Calculated properties

With HSE06+D3, we obtain for C4H8N2O3 (P21, No. 4) (at 1 GPa) a calculated band gap E_g of 6.0 eV. Measurements on C4H8N2O3 (P21) at ambient pressure find an optical gap of 4.95 eV (powder, 300 K, optical absorption onset).

Calculations on Mg4SSeTe2 (C2/m) with PBEsol yield a volume per atom of 22 A^3/atom.

With HSE06, we obtain for ordered NaSbSe0.5S1.5 (R-3m, No. 166) (remark: doubtful: the cell's symmetry or starting geometry may have kept it from a lower structure) a formation energy of -0.6 eV per atom.

With rVV10, we obtain for C2H8CdI2N4Te2 (P21/c, No. 14) a hole effective mass (harmonic mean over directions) of 2.127 m₀.

Calculations on Ba5In (P4/mmm, No. 123) with PBEsol yield a DOS near E_F (about ±0.2 eV) of 1.497 states/eV per atom.

With HSE06, we obtain for ZnSnCl6 (R-3) (-1.5% biaxial strain in the (0001) plane) a volume per atom of 23 A^3/atom.

With PBEsol, we obtain for ordered Sc2In0.5Ga0.5N (P-6m2, No. 187) a bulk modulus B of 112 GPa.

With LDA, we obtain for Bi2CdO6 (C2/m, No. 12) a calculated band gap E_g of 0.0 eV.

With r2SCAN, we obtain for Co3Fe7 (P3m1, No. 156) a volume per atom of 12 A^3/atom.

Calculations on PdSeTa2Te5 (Cm, No. 8) with HSE06 yield a calculated band gap E_g of 0.0 eV.

Calculations on Al2GeO6Zn (R3, No. 146) with sX-LDA yield a calculated smallest direct gap of 6.244 eV.

With WC, we obtain for ordered Sn0.25Ge0.5Si0.25Se2 (P-4, No. 81) a m_e* of 0.48 m₀.

Calculations on CuIn2Ni2 (P-3m1, No. 164) with vdW-DF2 yield a DOS near E_F (about ±0.2 eV) of 0.556 states/eV per atom.

With HSE06, we obtain for SnBi2ZrO6 (R3) (+1.5% shear strain between [0001] and [1-100]) a mean nearest-neighbour distance of 2.161 Å, a shortest Sn nearest-neighbour distance of 2.358 Å and a distance from tin to the furthest atom in its first coordination sphere of 2.578 Å.

Calculations on Bi5InMg2 (I4/mmm, No. 139) with HSE06 yield a formation energy of 0.0 eV per atom.

Calculations on Ni5Sc4Y (P4/mmm, No. 123) with LDA yield a calculated band gap E_g of 0.0 eV.

With DD-PBE0, we obtain for Sr3VN3 (Cmcm) (on the lattice of Sr3NbN3) a calculated smallest direct gap of 1.910 eV.

With r2SCAN, we obtain for Ag2CdSTe (P3m1, No. 156) an elastic constant C11 of 65.87 GPa, an elastic constant C12 of 62.08 GPa, an elastic constant C13 of 42.72 GPa, an elastic constant C33 of 73.56 GPa and an elastic constant C44 of 3.66 GPa.

Calculations on ordered AlP0.625As0.375 (Amm2, No. 38) (Amm2 order with 38% unlike pairs) with SOGGA11 yield a calculated smallest direct gap of 0.974 eV.

With r²SCAN+D3(BJ), we obtain for HfS2 (P-6m2) (remark: doubtful: two programs disagree under rev-vdW-DF2) a cell length c of 19.13 Å.

Calculations on C22H12S4 (P-1, No. 2) with r²SCAN+D3(BJ) yield a bulk modulus B of 14 GPa.

Calculations on HfSTe (R-3m, No. 166) with optB88-vdW yield a DOS near E_F (about ±0.2 eV) of 0.208 states/eV per atom.

With rev-vdW-DF2, we obtain for CdI2-type hafnium(IV) selenide (+3% uniaxial strain along [1-100]) a hole effective mass (harmonic mean over directions) of 0.308 m₀, a strain energy of 7.360 meV atom⁻¹ and a uniaxial tensile stress (negative in compression) of 3.185 GPa.

Calculations on Ag2LiPd4 (Immm, No. 71) with SevenNet-0 (machine-learned potential) (remark: without LO-TO splitting) yield a highest optical phonon frequency at Γ of 319 1/cm.

Calculations on lead(II) carbonate (R32, No. 155) (on the lattice of BaCO3) with RS-DDH yield a calculated band gap E_g of 5.0 eV. When unstrained PbCO3 (Pnma) is measured, the band gap is 4.4 eV.

Calculations on bcc elemental tantalum with r2SCAN yield a crystallographic density D_x of 16.65 g/cm³, a mean nearest-neighbour distance of 2.862 Å, an a of 3.305 Å and a shortest Ta–X distance (X any atom) of 2.862 Å. In experiments on it, the density is 16.65 g/cm³ (initial density of shock-compression samples) and a = 3.3 Å (cubic).

Calculations on silicon(IV) oxide (P6322, No. 182) (-0.8% uniaxial strain along [11-20]) with r2SCAN yield a hole effective mass (harmonic mean over directions) of 1.681 m₀, a median photon energy of the optical transitions of 14.37 eV, a strain energy of 0.381 meV atom⁻¹ and a uniaxial tensile stress (negative in compression) of -0.566 GPa.

With HISS, we obtain for graphite (carbon) (P63/mmc, No. 194) (-0.75% uniaxial strain along [1-100]) a calculated band gap E_g of 0.0 eV. Experimentally, unstrained C (graphite, P63/mmc) has a band gap of 0.0 eV (0 K).

With MVS, we obtain for δ-AuSn (-1% biaxial strain in the (0001) plane) a DOS near E_F (about ±0.2 eV) of 0.324 states/eV per atom and a Fermi velocity averaged over the Fermi surface of 12.11 10⁵ m/s.

Calculations on C2CuNa (P4/mmm, No. 123) with HSE06 yield a volume per atom of 18 A^3/atom.

With PBEsol, we obtain for Ga2O7Si2 (C2/m, No. 12) a lowest zone-center optical phonon frequency (negative if imaginary) of 44.41 1/cm, a one-third of the trace of the high-frequency dielectric tensor of 3.463 and a static refractive index n(0) averaged over directions of 1.861.

With r2SCAN, we obtain for Mo2NbW5 (Cmmm) a DOS near E_F (about ±0.4 eV) of 0.439 states/eV per atom, a VRH shear modulus G of 138.2 GPa, a polycrystalline Young's modulus (Hill) of 357.4 GPa, a Poisson's ratio (Voigt–Reuss–Hill average) of 0.293, a polycrystalline longitudinal sound velocity of 5.508 km/s and a transverse wave speed c_T in a polycrystalline solid of 2.981 km/s.